Benchmark for Pb4O(BO3)(PO4) (P21/c)

Volume
- calculated, r2SCAN+rVV10: 14.93 Å³/atom
- calculated, r2SCAN: 15.34 Å³/atom
- lab: 15.17 Å³/atom (296 K, diffraction)